DFT (r2SCAN) predicts that Zn2Ge2AsP3 (C2) (at 1.5 GPa) has a lattice parameter along the a axis of 12.07 Å, a length of lattice vector b of 5.459 Å, a unit cell dimension c of 5.478 Å, a crystallographic density D_x of 4.574 g cm⁻³, an average nearest-neighbor distance of 2.338 Å and a minimum distance from As to its nearest neighbors of 2.408 Å.

DFT (PBE) predicts that KBiGe2P4 (I-4) has a formation energy per atom of 0.05 eV atom⁻¹.

LAK gives a 2D sheet of AsSbSeTe2 an ionization potential of 5.05 eV.

HSE06@PBE predicts that O4SnZr (C2, no. 5) ((001)-plane biaxial strain: +0.5%) has a calculated E_gap of 4.32 eV.

In experiments on YNbO4 (C2/c), the band gap is 4.1 eV (powder, absorption edge and luminescence excitation). HSE06@PBE predicts that YNbO4 (P21/c) has a calculated E_gap of 4.12 eV.

In the lab, P3Sn (R-3m) at ambient pressure shows a volume of 20.65 Å³/atom (diffraction). DFT (r2SCAN) predicts that P3Sn (R-3m, no. 166) (at 4 GPa) has a volume per atom of 19.7 A^3/atom.

PET-MAD-S 1.6 (machine-learned potential) predicts that ordered Zr0.4Ti0.6N (I4/mmm, no. 139) ((001)-plane biaxial strain: -1.5%) has a volume per atom of 10.5 A^3/atom.

PBE0@PBE gives ZrI4 (C2/c) (-2.25% biaxial strain in the (001) plane, other dimensions held) a calculated smallest direct gap of 3.424 eV.

EAM (force field) predicts that CoNiPd2 (Cmmm, no. 65) has a volume per atom of 13.2 A^3/atom.

SevenNet-0 (machine-learned potential) predicts that ordered Hf0.5Ti0.5O2 (I-4m2, no. 119) (-3% (100) biaxial strain, out-of-plane dimension fixed) has an elastic strain energy of 31.75 meV per atom and a mean in-plane stress (negative in compression) of -13.82 GPa.

vdW-DF-cx predicts that PtSSe (Cm, no. 8) has a mean density of states in a window of roughly ±0.4 eV centred on E_F of 0.179 states/eV per atom.

PET-OMat-S (machine-learned potential) predicts that GaLiNi (P-62m, no. 189) has a VRH shear modulus G of 32.45 GPa, a Young's modulus (Voigt–Reuss–Hill average) of 86.27 GPa, a second-order elastic constant C11 of 159.9 GPa, a second-order elastic constant C12 of 61.26 GPa, a second-order elastic constant C13 of 46.15 GPa and a second-order elastic constant C33 of 135.7 GPa.

MS2 predicts that CdHgSb (F-43m, no. 216) has a calculated E_gap of 0.00 eV.

DFT (PBE) predicts that AsO8TaY2 (Cm, no. 8) ((100)-plane biaxial strain: -2%) has an electron effective mass of 1.64 m0.

In experiments on MgO3Zn2 (alloy, P63mc), the band gap is 3.99 eV (film, optical transmission). DFT (r2SCAN) gives MgO3Zn2 (I-4m2, no. 119) ((001)-plane biaxial strain: +1.2%) a calculated E_gap of 1.95 eV.

GLLB-SC gives ordered In0.25Al0.75Sb (Amm2, no. 38) (+2% strain along [001], no Poisson relaxation) (remark: doubtful) an electron effective mass of 0.08 m0.

PBE+D4 gives AlAs3Ga3P (R3m, no. 160) ((0001)-plane biaxial strain: +1%) an electron effective mass of 0.06 m0.

Experiment gives unstrained FeSi (cubic, P213) a highest zone-centre phonon of 466 cm⁻¹ (single crystal, 20 K, infrared reflectivity with Kramers-Kronig analysis). DFT (PBE) predicts that ε-FeSi (P213) (+2.4% uniaxial strain along [001], other dimensions held) (remark: without LO-TO splitting) has a highest phonon wavenumber at q = 0 (without LO–TO splitting) of 453 cm^-1.

DFT (r2SCAN) predicts that CoPdTe4 (P2/m) has a calculated E_gap of 0.00 eV.

RPBE predicts that LaSe6Ti2Y (Fm-3m, no. 225) has a formation energy per atom of -1.06 eV atom⁻¹.

LAK gives ordered Mg0.25Hg0.75S (Pm, no. 6) an electron effective mass of 0.12 m0.

DFT (r2SCAN) gives ordered Sc0.5Al0.5N (C2/m, no. 12) a calculated E_gap of 1.21 eV.

DFT (PBE) gives CdS3Zn2 (P3m1, no. 156) (uniaxially strained by -2.4% along [1-100]) an electron effective mass of 0.15 m0.

DFT (PBEsol) gives CdZnS2 (P-4m2) (on the lattice of CdZnSe2) an average nearest-neighbor distance of 2.496 Å and a mean S-site bond distance (CN = 4) of 2.536 Å.